Calculated properties

HfSi in F4̄3m, cubic
functional: SevenNet-l3i5 (machine-learned potential)
energy relative to the Cmcm structure: 1470 meV/atom

Al₃IrCa in I4mm, tetragonal
functional: rev-vdW-DF2
density of states within about 0.2 eV of the Fermi level: 0.535 states/eV per atom

KS₈ in I4/mmm, tetragonal
functional: DFT-PBEsol
lowest optical phonon at the zone centre (negative if imaginary): -216.0 cm⁻¹

Sn₂GeSi in P3m1, trigonal, (112̄0)-plane biaxial strain: -0.75%
functional: mBEEF
volume: 27.6 Å³ per atom

Pt in P6₃/mmc, hexagonal
functional: PET-MAD-S 1.6 (machine-learned potential)
remark: without LO-TO splitting
highest zone-center phonon frequency: 170 cm⁻¹

V₂HfSi₆ in C222, orthorhombic
functional: HISS
computed band gap: 0.00 eV

Sn₂Pb₃S₄Se in R3m, rhombohedral
functional: optB88-vdW
formation energy: -0.66 eV per atom

hexagonal ZrO in P-62m
functional: DFT-PBEsol
volume: 12.6 Å³ per atom
experiment: ZrO (Fm-3m): volume = 12.33 Å³/atom (diffraction)

Al₂GaP₃ in Immm, orthorhombic
functional: DFT-HSE06
density of states within about 0.2 eV of the Fermi level: 0.346 states/eV per atom

LiTlCl2 in Cmcm
functional: DFT-r2SCAN
mean electronic relative permittivity: 3.419
long-wavelength refractive index (mean over directions): 1.849

CsWBr6 in R-3m
functional: r2SCAN+SOC
density of states within about 0.2 eV of the Fermi level: 1.052 states/eV per atom

CdAsP in I212121
functional: DFT-HSE06
computed smallest direct gap: 1.757 eV